Computed values

Within r2SCAN, orthorhombic Bi<sub>3</sub>GaO<sub>6</sub>(110) surface (Cmc2<sub>1</sub>) is found to have a surface energy of 0.4 J/m2.
tetragonal TiCuGa<sub>2</sub> (P4/mmm) was studied in r2SCAN+rVV10, where its energy of formation equals -0.4 eV/atom.
Interstitial H in ErVO4 (I41/a) was studied in the study of a defect (r2SCAN, against HSE06's band edges), where its defect's formation energy in mid-gap, under the growth that favours it equals 0.41 eV.
Within r2SCAN+D4, the (11-23) surface of As4S3 (R-3m) (remark: perhaps lowered by a distortion) is found to have a surface energy of 0.4 J/m2.
Within r2SCAN+rVV10, rhombohedral Sr<sub>3</sub>V<sub>2</sub>O<sub>8</sub> (R-3m) is found to have a volume of 14 Å³/atom. As measured, it has a volume of 14.10 Å³/atom (diffraction).
Within HSE06+D3, Ag3InGa2Te6 (I-4) is found to have a net moment of 0.0 μB/atom.
tetragonal Ga<sub>2</sub>SnTe (I-42d) was studied in G0W0 with spin-orbit coupling, where its computed band gap equals 0.5 eV.
Within HSE06, tetragonal Hf<sub>3</sub>SiO<sub>8</sub> (I-42m) is found to have a static permittivity of 20.
Within HSE06, triclinic AgVP<sub>2</sub>Te<sub>6</sub> (P1) is found to have a computed least direct gap of 1.16 eV.
Within PBEsol, hexagonal Hf<sub>6</sub>GaSb<sub>2</sub> (P-62m) is found to have a mean surface energy of the equilibrium shape of 1.86 J/m², a share of the equilibrium shape on its main form of face of 42.6 %, a flatness of the equilibrium shape of 1, an elongation of the equilibrium shape of 1.06, a sphericity of the equilibrium shape of 0.96 and a formation energy of a 5 nm particle of -0.245 eV per atom.
Within RPA on RPBE's orbitals, for r2SCAN's lowest face, orthorhombic NbMo (Cmmm) is found to have a surface energy by the RPA of 2.95 J/m².
CsLuMgTe3 (Cmcm) was studied in r2SCAN, where its volume equals 37 Å³/atom.